Calculated properties

| crystal | symmetry | system | measured | theory | remark | cell volume per atom [Å³/atom] |
|---|---|---|---|---|---|---|
| ordered PbS₀.₅Se₀.₅ | R-3m, rhombohedral | - | - | r2SCAN+rVV10 | - | 27.5 |
| Co1 Ni1 O4 | R-3m, rhombohedral | uniaxial strain ε = -3% along [11-20] | - | PBE+D3(BJ) | - | 10.0 |
| LiCl | P63mc | - | LiCl (Fm-3m): volume 17.00 Å³/atom (diffraction) | GGA-PBE | - | 20.9 |
| Fe3 Mn1 | Pm-3m, cubic | +1.5% (001) biaxial strain | - | GGA-PBEsol | doubtful | 10.1 |
| Al2 Li1 Pd1 | Fm-3m, cubic | - | volume 13.81 Å³/atom (diffraction) | GGA-PBEsol | - | 13.8 |
| Ni4 O8 Si1 Ti1 | F-43m, cubic | uniaxial strain ε = +1.6% along [001] | - | r²SCAN | - | 9.9 |
| ordered In₀.₄Ga₀.₆P | C2, monoclinic | - | - | PBE+D3 | - | 22.9 |
| Pd3Zn3SnGe | Pm | - | - | PET-OMat-S (machine-learned potential) | - | 16.1 |
| O6 Pb2 Sn1 Ti1 | R3m, rhombohedral | - | - | PET-OMAD-S (machine-learned potential) | - | 13.0 |
| CrNbN2 | R-3m | - | - | GGA-PBEsol | - | 9.4 |
| BaCaHf2O6 | P4/mmm | at 5 GPa | - | LDA | - | 13.2 |
| F3 Lu1 | P-3m1, trigonal | at a pressure of 8 GPa | - | GGA-PBEsol | doubtful | 12.3 |
| Ti2TaMo3 | Cmmm | +1% biaxial strain in the (001) plane | - | GGA-PBEsol | - | 15.9 |
| Co1 Pd1 Pt2 Si4 | Pm, monoclinic | - | - | GGA-PBE | - | 14.4 |
| Mo2N | R-3m | -1.5% biaxial strain in the (0001) plane | unstrained Mo2N (I41/amd): volume 11.76 Å³/atom (diffraction) | PET-OMat-S (machine-learned potential) | - | 11.9 |
| ordered Sn₀.₅₆₂₅Si₀.₄₃₇₅ | Cmm2, orthorhombic | +1.6% (001) biaxial strain | - | GGA-PBEsol | - | 28.1 |